tetragonal V2Sr3O6 [I4/mmm] by r²SCAN+rVV10 → net moment 0.3 μB per atom
orthorhombic iron tetrafluoride (FeF4) [Cmmm], uniaxial strain ε = +1.5% along [100] by r²SCAN+rVV10 (remark: not the ground state) → net moment 0.0 μB per atom
tetragonal Cr2La2O3Se2 [I4/mmm] by DFT-PBEsol (remark: not the ground state) → net moment 0.8 μB per atom
monoclinic NbMnSc2O7 [Cm] by DFT-r2SCAN → net moment 0.4 μB per atom
orthorhombic PdMnFe2 [Cmmm] by PBEsol+SOC (remark: not the ground state) → net moment 2.0 μB per atom
CuCrO2 [Cmcm], -3% uniaxial strain along [100] by DFT-PBEsol → net moment 0.0 μB per atom
rhombohedral CeRbS2 [R-3m], uniaxial strain ε = -1.2% along [1-100] by DFT-PBEsol → net moment 0.2 μB per atom
BiCrO3 [R-3c] by DFT-HSE06 (remark: not the ground state) → net moment 0.6 μB per atom [experiment: BiCrO3 (C2/c): saturation moment per atom 0.01 μB (in a saturating field, approximate weak net moment of antiferromagnet, below 120 K)]
NdRuSi3 [I4mm] by PBEsol+U (remark: doubtful: the cell isn't fully relaxed) → net moment 0.6 μB per atom
rhombohedral nickel trifluoride (NiF3) [R-3c], in the unit cell of PdF3 by DFT (LDA) → net moment 0.3 μB per atom
cubic CoFe2Ge [F-43m] by DFT-r2SCAN → net moment 1.5 μB per atom [experiment: saturation moment per atom 1.25 μB (polycrystal, 5 K, SQUID magnetometry at 5 T)]
tetragonal dimanganese arsenide (Mn2As) [P4/nmm], uniaxial strain ε = +1% along [100] by DFT-HSE06 → net moment 2.9 μB per atom
rhombohedral Co2AuLa [R3m] by DFT-PBEsol → net moment 0.6 μB per atom
cubic Pt3Co [Pm-3m], strained +2.4% in shear between [110] and [001] by DFT-PBEsol → net moment 0.7 μB per atom [experiment: unstrained Co0.25Pt0.75 (Pm-3m): saturation moment per atom 0.61 μB]
tetragonal MnLiCsTe2 [I-4m2], -0.8% (001) biaxial strain by LDA+U+SOC (remark: not the ground state) → net moment 1.0 μB per atom
PrFe2 [Fd-3m] by mTASK (remark: doubtful: the run may have ended in a false, metastable or unconverged electronic or spin state) → net moment 2.1 μB per atom
orthorhombic Co5AlTa2 [C222], uniaxial strain ε = +1.2% along [100] by DFT-r2SCAN → net moment 0.5 μB per atom
WFe2Ni [P4/mmm], at 2.5 GPa by DFT-PBEsol → net moment 0.4 μB per atom
cubic GaNiFeMn [F-43m] by DFT-HSE06 (remark: doubtful: the run may have ended in a false, metastable or unconverged electronic or spin state) → net moment 1.9 μB per atom [experiment: saturation moment per atom 0.8625 μB (5 K, SQUID magnetometry)]
tetragonal MnCuYGe2 [I-4m2] by PBEsol+SOC → net moment 0.7 μB per atom
YNiO3 [R-3c], on the lattice of LaNiO3 by MS1 → net moment 0.2 μB per atom
monoclinic NiAg4 [C2/m] by DFT-PBEsol (remark: doubtful) → net moment 0.0 μB per atom
ilmenite-type nickel titanate by DFT-r2SCAN (remark: not the ground state) → net moment 0.4 μB per atom [experiment: saturation moment per atom 0.446 μB (in a saturating field, 1.5 K, pulsed-field magnetisation)]
rhombohedral Mn3CrHf2 [R-3m], uniaxial strain ε = +1.5% along [1-100] by r²SCAN+rVV10 (remark: doubtful) → net moment 0.6 μB per atom